DFT results

r²SCAN gives CaO2 (space group C2/c) an atomic volume of 12.6 Å^3/atom.

EAM (force field) gives TaW7 (space group P4/mmm) an atomic volume of 16.1 Å^3/atom.

PET-MAD-S 1.6 (machine-learned potential) gives K2NaAsBr2Cl4 (space group I4/mmm) an atomic volume of 29.1 Å^3/atom.

rVV10 gives trigonal Se (space group P3121) (+1.5% uniaxial strain along [1-100]) (remark: doubtful: it relaxed to a cell whose proportions differ from the given one's by over 8%) an atomic volume of 27.0 Å^3/atom. As measured, unstrained Se (P3121) has a volume of 26.10 Å³/atom (diffraction).

r2SCAN+rVV10 gives rock-salt SnTe an atomic volume of 31.7 Å^3/atom. Experimentally, it has a volume of 31.45 Å³/atom (diffraction).

rVV10 gives Nb2GeC MAX phase (space group P63/mmc) an atomic volume of 14.8 Å^3/atom.

r2SCAN+D3(BJ) gives TiSHBr (space group R3m) an atomic volume of 15.6 Å^3/atom.

PET-OMat-S (machine-learned potential) predicts that ordered GdNiGe0.5Si0.5 (space group P-6m2) has an atomic volume of 18.9 Å^3/atom.

rVV10 predicts that ReMoS3Te (space group P3m1) (at p = 3 GPa) has an atomic volume of 19.0 Å^3/atom.

PET-MAD-S 1.6 (machine-learned potential) predicts that ZnSiAs2 (space group R3m) ((11-20) in-plane biaxial strain of -2%) has an atomic volume of 21.2 Å^3/atom.

r2SCAN+D3(BJ)+SOC predicts that TiNb2C2 (space group R-3m) has an atomic volume of 12.4 Å^3/atom.

PET-MAD-S 1.6 (machine-learned potential) predicts that SrCaLi2P2 (space group P-3m1) has an atomic volume of 20.6 Å^3/atom.

r2SCAN+D3(BJ) gives ScSeF (space group C2/m) ((001) in-plane biaxial strain of +2.25%) an atomic volume of 18.2 Å^3/atom.

r2SCAN+D3(BJ) gives Hg2SSe (space group P-4m2) an atomic volume of 27.4 Å^3/atom.

r²SCAN predicts that Fe2Co (space group P-3m1) (-1.5% biaxial strain in the (0001) plane) has an atomic volume of 11.2 Å^3/atom.

PET-OMat-S (machine-learned potential) predicts that CdBiS2I (space group C2/m) has an atomic volume of 28.2 Å^3/atom.

PET-OMat-S (machine-learned potential) predicts that Au2CdSiSe3Te (space group Cm) has an atomic volume of 27.4 Å^3/atom.

HISS gives Ba4Pd3PtTe4 (space group C2) an atomic volume of 29.3 Å^3/atom.

BLYP predicts that ZrAgAl (space group P-6m2) (+1.5% strain applied along the [0001] axis) has an atomic volume of 19.9 Å^3/atom.

DFT-LDA gives NaPdO6Br (space group P312) an atomic volume of 11.7 Å^3/atom.

SevenNet-l3i5+D3(BJ) (machine-learned potential) gives Li3Au3H4F2 (space group Cm) an atomic volume of 11.4 Å^3/atom.

SevenNet-0 (machine-learned potential) gives alpha-Ga2O3 an atomic volume of 10.1 Å^3/atom. In experiments on Ga2O3 (C2/m), the volume is 10.44 Å³/atom (273 K, diffraction).

SevenNet-0 (machine-learned potential) predicts that ordered Ta0.75Nb0.25N (space group Pmm2) has an atomic volume of 11.0 Å^3/atom.

mBEEF predicts that Sn2SiC (space group P3m1) (+1% strain applied along the [0001] axis) has an atomic volume of 21.6 Å^3/atom.

PET-OMat-S (machine-learned potential) gives wurtzite BAs (space group P63mc) an atomic volume of 14.0 Å^3/atom. Measurements on BAs (F-43m) find a volume of 13.63 Å³/atom (diffraction).

r²SCAN gives Ca2Ge (space group Fm-3m) (+1.5% biaxial strain in the (001) plane) an atomic volume of 31.6 Å^3/atom. Experiment gives unstrained Ca2Ge (P63mc) a volume of 31.39 Å³/atom (diffraction).

GGA-PBEsol gives WTi2VC4 (space group R3m) an atomic volume of 9.7 Å^3/atom.

AM05 predicts that VCuAu2 (space group I-4m2) (remark: not the ground state) has an atomic volume of 14.8 Å^3/atom.

r2SCAN+SOC predicts that ordered Ba0.25Sr0.75Sn0.25Ge0.75 (space group Pmm2) has an atomic volume of 31.6 Å^3/atom.

DFT-LDA predicts that α-V2O5 (space group Pmmn) ((100) in-plane biaxial strain of +3%) (remark: doubtful: it relaxed to a cell whose proportions differ from the given one's by over 8%) has an atomic volume of 12.1 Å^3/atom. Experimentally, unstrained V2O5 (Pmmn) has a volume of 12.80 Å³/atom (292 K, diffraction).

GGA-PBEsol gives MgAl5 (space group P1) an atomic volume of 17.2 Å^3/atom.

GGA-PBEsol gives MoRu4Co (space group R3) (+0.8% biaxial strain in the (0001) plane) an atomic volume of 13.3 Å^3/atom.